Y₂Sc₃N₅ in C2/m
functional: MACE-MPA-0 (machine-learned potential)
bulk elastic modulus: 190 GPa

ScGe2SbTe5 in P3m1, -3% biaxial strain in the (0001) plane, other dimensions held
functional: hybrid DFT (HSE06)
remark: doubtful: the step to a band edge, which was taken from another method's bands, may not hold here
calculated minimum direct band gap: 0.482 eV

Ge₃Si₃N₈ in R3̄m, [11̄00] axis strained uniaxially by +3.6%
functional: DFT-PBEsol
a-axis length: 5.796 Å
cell parameter along the c axis: 13.79 Å
density: 5.262 g cm⁻³
mean NN distance: 1.849 Å
d_min(N–first shell): 1.777 Å
largest N–ligand distance in the first coordination shell: 2.031 Å

AgNi₃InBi in P6̄m2
functional: DFT-PBE
density: 10.17 g cm⁻³
mean NN distance: 2.659 Å
a-axis length: 4.511 Å
cell parameter along the c axis: 5.633 Å
mean first-shell distance ⟨R⟩ for the Ni site: 2.832 Å

GaAl2NP2 in I-4m2
functional: DFT-PBE
electron effective mass: 0.11 m0

Ti2AuCuSi4 in P-4m2, at 10 GPa
functional: optB86b-vdW
calculated energy band gap: 0.0 eV

Ge₂C₃ in R3m, under biaxial strain of -0.75% in the (0001) plane
functional: r2SCAN+rVV10
lattice strain perpendicular to the (0001) planes: -0.031 %

RuAu₄ in R3̄m, biaxially strained by +1.5% in the (0001) plane, cell otherwise fixed
functional: DFT-PBE
net magnetization: 0.2 μB/atom

PtCu3Al in R3m
functional: PET-OMat-S (machine-learned potential)
bulk elastic modulus: 150 GPa

B₅N₂As₃ in Imm2, under 12 GPa
functional: DFT-PBEsol
calculated energy band gap: 0.0 eV

SrGe2V2O8 in P-3c1
functional: PBE+U
net magnetization: 0.3 μB/atom

rock-salt LaAs in Fm3̄m
functional: DFT-PBEsol
volume: 28 Å3/atom
lab value: volume 28.72 Å³/atom (diffraction)